First-principles data

## NiCoSi2Sb2 in R3m
DFT-PBE results
volume: 17.3 A^3/atom

## AgYSTe in Pmm2, -2% equibiaxial strain in (001)
PET-OMat-S+D3(BJ) (machine-learned potential) results
volume: 24.1 A^3/atom

## cubic ruthenium ditelluride, +1% equibiaxial strain in (001)
PET-OMat-S (machine-learned potential) results
strain energy Es: 3.620 meV per atom
average of the two in-plane principal stresses (tension taken as positive): 2.528 GPa

## PtCo in Pm-3m
revTPSS results
remark: without LO-TO splitting
maximum zone-center phonon frequency (no LO-TO splitting): 223 cm^-1

## CrTaO4 in Cmcm
DFT-PBE results
remark: doubtful
mh* (harmonic average over directions): 2.616 m_0

## Pb2TiSnO6 in Pmm2, +2% biaxial strain in the (100) plane, other dimensions held
DFT-PBEsol results
strain energy Es: 7.732 meV per atom
average of the two in-plane principal stresses (tension taken as positive): 4.842 GPa

## Ga2AlBP4 in Pmm2
rVV10 results
electron effective mass m*: 0.33 m_0

## CdSnO2, sheet
DFT-PBEsol results
valence band maximum below the vacuum level: 4.57 eV

## GeZr2O6 in C222
MACE-MPA-0 (machine-learned potential) results
softest optical mode frequency at q = 0 (negative if unstable): -37.75 cm^-1

## 2H-molybdenum ditelluride, under uniaxial strain of +3.6% in the [1-100] direction
rVV10 results
mean strain normal to the load axis: -0.811 %

## Zn2CdS3 in P3m1, +0.8% equibiaxial strain in (0001)
DFT-PBE results
mh* (harmonic average over directions): 0.470 m_0

## In3GaP4 in Amm2, +1.12% shear strain between [100] and [010]
DFT-PBEsol results
remark: without LO-TO splitting
maximum zone-center phonon frequency (no LO-TO splitting): 339 cm^-1

## PbC3 in P-4m2, in the GeC3 lattice
rev-vdW-DF2 results
compression modulus: 436 GPa

## FeCrO3 in R32, +0.75% equibiaxial strain in (11-20)
DFT-PBE results
a: 5.040 angstrom
unit-cell parameter c: 13.77 angstrom
ρ: 5.163 g/cm³
mean nearest-neighbour distance: 1.955 angstrom
minimum first-shell coordination distance d_min of Cr: 1.949 angstrom
maximum first-shell bond length around chromium: 2.041 angstrom
measured: unstrained FeCrO3 (R-3c): density 5 g/cm³

## AlFe3O6 in R3
PET-OMat-S (machine-learned potential) results
compression modulus: 196 GPa

## Pb3Ge5 in C222
LAK results
density of states within about 0.2 eV of the Fermi energy: 0.447 states/eV per atom

## Bi2S2ICl in Pmn21
DFT-r2SCAN results
calculated energy gap: 2.14 eV

## HfSn3O8 in Pm, -1.6% uniaxial strain along [100]
DFT-PBE results
volume: 18.5 A^3/atom

## TiMg in P-6m2
DFT-PBE results
volume: 19.3 A^3/atom

## Sc2BiCoO6 in Cc
PBE+U results
volume: 13.1 A^3/atom

## α-tin monoxide in P4/nmm, relaxed from P4/nmm
r2SCAN+D3(BJ)-ATM results
C44: 29.91 GPa

## Mo2WN3 in P-6m2, under uniaxial strain of -2% in the [0001] direction
SevenNet-l3i5 (machine-learned potential) results
strain energy Es: 5.987 meV per atom
uniaxial stress (tension positive): -9.198 GPa

## In6GeS in P-6m2
MACE-MPA-0 (machine-learned potential) results
softest optical mode frequency at q = 0 (negative if unstable): -47.83 cm^-1

## cubic strontium stannate
LAK results
calculated energy gap: 2.46 eV
measured: SrSnO3 (Pnma): band gap 3.88 eV (powder, optical absorption edge)

## MnCa4S5 in P-6m2
SevenNet-l3i5 (machine-learned potential) results
ΔEf: -1.69 eV/atom

## ordered W0.25Mo0.75O3 in Pm, under uniaxial strain of -1.2% in the [100] direction
HSE06@PBE results
calculated min. direct gap: 3.553 eV

## hafnium oxide in P4_2/mnm, in the TiO2 lattice
DFT-PBEsol results
softest optical mode frequency at q = 0 (negative if unstable): -220.7 cm^-1

## Al2PdAu in Fm-3m, on the lattice of Li2PdAu
DFT (LDA) results
remark: doubtful
mean magnitude of the group velocity on the Fermi surface: 12.88 10⁵ m/s
VRH Poisson's ratio: 0.393

## Al12Hf3Sc in P4mm
DFT-PBE results
ΔEf: -0.41 eV/atom

## Mg2GeSiO6 in R3
DFT (LDA) results
volume: 9.1 A^3/atom

## WTaN2 in Imm2
PET-OMAD-S (machine-learned potential) results
volume: 10.4 A^3/atom

## Ge2CO6 in C222
PBE0 results
calculated energy gap: 6.20 eV